Compound	Symmetry	Case	Method	Remark	Result	lab value
BaCaNI	R3m	-	r2SCAN	-	B0 45 GPa	-
tetragonal Ir19Al18Si24	I4/mmm, tetragonal	-	r2SCAN	-	B0 182 GPa	-
rhombohedral Ag7Nb8O24	R3, rhombohedral	v_{O}^{0} defect, μ_O at the O-rich limit	r2SCAN	-	E_f 0.80 eV	-
hexagonal Sc2GaO	P63/mmc, hexagonal	-	r2SCAN	-	V/N 15.3 A^3/atom	-
Na2ScInSe4	P2/m	-	r2SCAN	-	elastic shear modulus 28 GPa; modulus of elasticity 69 GPa	-
LuAl4	Imma	(105) surface	r2SCAN	-	ΔE_ads of undissociated N2 at the r²SCAN level -1.03 eV	-
tetragonal CuAu	I41/amd, tetragonal	-	r2SCAN	-	elastic shear modulus 23 GPa; modulus of elasticity 66 GPa	CuAu (fcc, Fm-3m): Young's modulus 102.97 GPa (polycrystal)
tetragonal LiCoPt2	P4/mmm, tetragonal	-	r2SCAN	the magnetic order is undecided	magnetic moment per atom 0.00 μB per atom	-
monoclinic Ag2ZnSiO4	Pc, monoclinic	-	r2SCAN+rVV10	-	E_form -1.63 eV/atom	-
Ni2V2O7	C2/m	-	r2SCAN+rVV10	-	elastic shear modulus 51 GPa; modulus of elasticity 136 GPa	-
tetragonal ThAgAsO	P4/nmm, tetragonal	-	r2SCAN	-	E_form -2.05 eV/atom	-
orthorhombic Mg3SeS2	Cmcm, orthorhombic	carriers: holes	HSE06 with spin-orbit coupling where it matters, averaged at 300 K, over all directions	-	average hole effective mass (HSE06) 1.40 m₀	-
cubic HfTa7Pt8Ga8	F-43m, cubic	-	r2SCAN	-	elastic shear modulus 58 GPa; modulus of elasticity 157 GPa	-
Hf3CoIrCuInSb2	P3m1	(11-21) surface, no spin	r2SCAN	may be polar	surface energy γ 1.92 J/m^2	-
tetragonal Mg7MoSn8Sb16	P-4, tetragonal	(110) face	r2SCAN+rVV10	-	surface energy γ 0.57 J/m^2	-
Cd4Te3Se	Pmn21	(110) surface	r2SCAN	-	surface energy γ 0.25 J/m^2	-
rhombohedral Ca4Al2Sb2Te3	R-3m, rhombohedral	v_{Te}^{0} defect	r2SCAN+rVV10	-	vacancy-induced change in total magnetic moment 0.00 μB	-
orthorhombic MgBe3TeSe3	Pmn21, orthorhombic	-	r2SCAN	-	V/N 20.6 A^3/atom	-
Hg2CdSe3	Cc	-	r2SCAN+rVV10	-	V/N 28.8 A^3/atom	-
tetragonal RhIrP	P42/mmc, tetragonal	-	r2SCAN	-	V/N 14.1 A^3/atom	-
CaSiTeO6	P312	-	a hybrid's calculation of manganese's light (HSE06 ΔSCF on r2SCAN+U's structure, scaled to measurement)	-	emission energy Eem of Mn²⁺ 2.45 eV	-
tetragonal VMn2Au	P4/mmm, tetragonal	-	r2SCAN	-	mass per unit volume 9.74 g/cm^3; energy relative to the most stable decomposition products -19 meV per atom; atomisation energy per atom 3.93 eV/atom; DOS at the Fermi level 0.69 per eV per atom	-
triclinic SrW2O7	P-1, triclinic	-	r2SCAN	-	calculated electronic band gap 0.00 eV	-
KMgHfF7	Cmcm	-	r2SCAN+rVV10	-	magnetic moment per atom 0.00 μB per atom	-
orthorhombic BaMgF4 (barium magnesium fluoride)	Cmc21, orthorhombic	(010) face	r2SCAN+rVV10	-	VBM depth below vacuum 8.65 eV	-
orthorhombic Y2CuO4	Cmce, orthorhombic	-	r2SCAN+U	-	magnetic moment per atom 0.00 μB per atom	-
hexagonal LiCo3B2	P6/mmm, hexagonal	(21-31) face	r2SCAN	-	work function φ 4.42 eV	-
cubic KBaAlMoO6	F-43m, cubic	(110) face	r2SCAN	-	surface energy γ 0.81 J/m^2	-
monoclinic IrSiS	P21/c, monoclinic	-	r2SCAN	-	E_form -0.72 eV/atom	-
monoclinic Zn14InGa3O20	Pm, monoclinic	-	r2SCAN	-	mass per unit volume 5.89 g/cm^3; energy relative to the most stable decomposition products 24 meV per atom; atomisation energy per atom 4.05 eV/atom	-
monoclinic CsTi24O6N21	Cm, monoclinic	-	r2SCAN	-	E_form -2.16 eV/atom	-
Cu3Au-type PtCu3	-	-	r2SCAN	-	B0 190 GPa	-